Simulation summary

Task: estimate the GGA-PBEsol result for gamma-PbCsI₃ (under biaxial strain of +1% in the (001) plane) (remark: without LO-TO splitting).
Answer: highest optical phonon frequency at Γ 115 cm⁻¹

Task: estimate the GGA-PBEsol result for rhombohedral Ta₂BaAs₂O₁₁ (R-3m) ((11-20) biaxial strain, ε∥ = +2.4%, ε⊥ = 0) (remark: without LO-TO splitting).
Answer: highest optical phonon frequency at Γ 1013 cm⁻¹

Task: estimate the SevenNet-0 (machine-learned potential) result for MgCdZn2S4 (P-42m) (remark: without LO-TO splitting).
Answer: highest optical phonon frequency at Γ 315 cm⁻¹

Q: What does GGA-PBEsol give for tetragonal AuCuCs₂Br₆ (I4/mmm) (remark: without LO-TO splitting)?
A: The highest optical phonon frequency at Γ is 296 cm⁻¹.

Q: What does r²SCAN give for chalcopyrite CdGeAs2 (I-42d) (remark: without LO-TO splitting)?
A: The highest optical phonon frequency at Γ is 262 cm⁻¹.
When it is measured, the highest zone-centre phonon is 274 cm⁻¹ (at room temperature, by Raman scattering, on a slice of an ingot).

Task: estimate the PET-OMat-S (machine-learned potential) result for Cd3In2GaP3Se3 (Cm) (+1.6% biaxial strain in the (010) plane, other dimensions held) (remark: without LO-TO splitting).
Answer: highest optical phonon frequency at Γ 310 cm⁻¹

Q: What does Stillinger-Weber (force field) give for rhombohedral Zn₅Hg₂S₄Se₃ (R3m) (remark: without LO-TO splitting)?
A: The highest optical phonon frequency at Γ is 451 cm⁻¹.

Q: What does GGA-PBEsol give for hexagonal Zr₂N₂Te (P6₃/mmc) (under biaxial strain of -2% in the (0001) plane) (remark: without LO-TO splitting)?
A: The highest optical phonon frequency at Γ is 591 cm⁻¹.

Q: What does r²SCAN give for CdZn2S3 (Cc) (at 8 GPa) (remark: without LO-TO splitting)?
A: The highest optical phonon frequency at Γ is 379 cm⁻¹.

Q: What does PET-MAD-S 1.6 (machine-learned potential) give for trigonal ScLaRb₂S₄ (P-3m1) (remark: without LO-TO splitting)?
A: The highest optical phonon frequency at Γ is 325 cm⁻¹.

Task: estimate the PET-MAD-S 1.6 (machine-learned potential) result for tetragonal MoNaLiSe₄ (I-4) (remark: without LO-TO splitting).
Answer: highest optical phonon frequency at Γ 357 cm⁻¹

Task: estimate the r²SCAN result for rhombohedral ordered Mg₀.₈₇₅Cd₀.₁₂₅O (R-3m) (remark: without LO-TO splitting).
Answer: highest optical phonon frequency at Γ 697 cm⁻¹

Task: estimate the rigid-ion Morse (force field) result for rhombohedral Zn₃CaO₄ (R-3m) (remark: without LO-TO splitting).
Answer: highest optical phonon frequency at Γ 691 cm⁻¹

Q: What does r2SCAN+D3(BJ) give for trigonal Ti₂HfS₆ (P-31m) ((0001) biaxial strain, ε∥ = -1.5%, ε⊥ = 0) (remark: without LO-TO splitting)?
A: The highest optical phonon frequency at Γ is 371 cm⁻¹.

Q: What does PET-OMat-S (machine-learned potential) give for ScPtPdZn (I-4m2) (remark: without LO-TO splitting)?
A: The highest optical phonon frequency at Γ is 245 cm⁻¹.

Q: What does r²SCAN give for MgAg2SiSe4 (Pmn21) (remark: without LO-TO splitting)?
A: The highest optical phonon frequency at Γ is 428 cm⁻¹.